Calculated properties

formula & symmetry & case & method & remark & result & measured \\
\hline
GeSn3O8 & P2/m & neutral Sn vacancy (site 1 of 2), 48-atom cell, from the pure elements & DFT-PBEsol & - & formation energy 12.54 eV & - \\
orthorhombic PdPtCo$_2$ & Pmmm & - & DFT-PBE & - & bulk modulus 196 GPa & - \\
orthorhombic WVN$_2$ & Imm2 & neutral vacancy on the nitrogen sublattice, 32-atom supercell, elemental reference states & DFT (r2SCAN) & - & formation energy 2.25 eV & - \\
Zn2TeSe & P-4m2 & neutral Zn-on-Te antisite, 32-atom cell & HSE06@PBE & - & calculated widest gap near the Fermi level 1.781 eV; calculated gap between filled and empty levels 1.781 eV & undoped ZnSe0.5Te0.5 (alloy, F-43m): band gap = 2.3 eV \\
hexagonal TiIn$_2$MgN$_4$ (11$\bar{2}$0) & P$\bar{6}$m2 & film thickness 3.5 Å & DFT-PBEsol & - & surface energy 1.45 J/m² & - \\
rhombohedral Bi$_2$Se$_3$ & R$\bar{3}$m & atomically thin sheet, thickness of 2 layers & DFT (r2SCAN) & - & ionization energy 5.76 eV & - \\
tetragonal SnHfSr$_2$O$_6$ & I4/m & - & DFT-PBEsol & - & electron effective mass 0.36 electron masses & - \\
monoclinic MoTe$_2$ & P2$_1$/m & atomically thin sheet, thickness of 3 layers & DFT (LDA) & - & work function 4.69 eV & MoTe2 (1T' (monoclinic), P21/m): work function = 4.5 eV (film, UPS) \\
tetragonal TiSiO$_4$ & I4$_1$md & - & DFT (r2SCAN) & - & electron effective mass 2.23 electron masses & - \\
rhombohedral Co$_3$RhSi$_4$ & R3 & germanium replacing silicon (next to 6 Co, 1 Rh and 6 Si), 1 of 16 replaced & DFT-PBE & - & substitution energy 0.85 eV & - \\
tetragonal TlCu$_2$Te$_2$ & I4/mmm & - & MACE-MPA-0 (machine-learned potential) & - & volume 25.6 Å³ per atom & - \\
trigonal GeSSe & P3m1 & - & HSEsol & - & calculated gap between filled and empty levels 0.110 eV & - \\
tetragonal Pd$_2$Hf (110) & I4/mmm & film thickness 12.1 Å & PET-OMat-S (machine-learned potential) & - & surface energy 1.44 J/m² & - \\
orthorhombic Ta$_2$O$_5$ & Cmmm & - & SevenNet-0 (machine-learned potential) & - & formation energy -2.89 eV per atom & Ta2O5 (phase not stated): formation enthalpy = -2020 kJ/mol \\
In4SnS8 & R3m & Sb substituting for S (next to 2 In and 1 Sn), 1 in 16 & DFT (r2SCAN) & doubtful: it includes the strain energy of another functional's geometry & substitution energy 2.34 eV & - \\
rhombohedral SnPbSSe (11$\bar{2}$0) & R3m & film thickness 4.2 Å & vdW-DF-cx & - & electron affinity 3.47 eV & - \\
tetragonal AlSc$_2$N$_3$ (110) & I4/mmm & film thickness 4.4 Å & DFT-PBE & - & ionization energy 3.56 eV & - \\
2H-CuGaO2 & P63/mmc & (10-10) surface, 12.7 Å film & r2SCAN+D3(BJ)-ATM & - & surface energy 1.06 J/m² & - \\
6H-ZnS (10$\bar{1}$0) & - & film thickness 10.9 Å & WC & doubtful: it includes the strain energy of another functional's geometry & surface energy 0.85 J/m² & - \\
PtNiGe2 & P21/m & (010) surface, 7.3 Å film & r2SCAN+rVV10 & - & work function 4.81 eV & - \\
rhombohedral ordered Ge$_{0.75}$Sn$_{0.25}$ & R3m & - & DFT-PBE & - & volume 27.0 Å³ per atom & - \\
AlKF$_4$ & - & thin film exposing the (100) face, thickness ≈ 7 Å, indices referred to the ordered cell, Cl substituted for the outermost F & PBE+D4 & - & electron affinity 2.66 eV & - \\
tetragonal SnMg$_2$SiN$_4$ & I$\bar{4}$ & copper replacing magnesium (site 1 of 2), 1 of 8 replaced & DFT-PBEsol & - & lattice constant a 4.704 Å; lattice constant c 8.753 Å; mean distance from the doped site to its 4 nearest neighbours 2.080 Å; change in volume per atom -0.773 % & - \\
ilmenite-type TaLiO$_3$ & - & - & DFT-PBE & - & volume 11.5 Å³ per atom & TaLiO3 (R3c): volume = 10.57 Å³/atom (293 K, diffraction) \\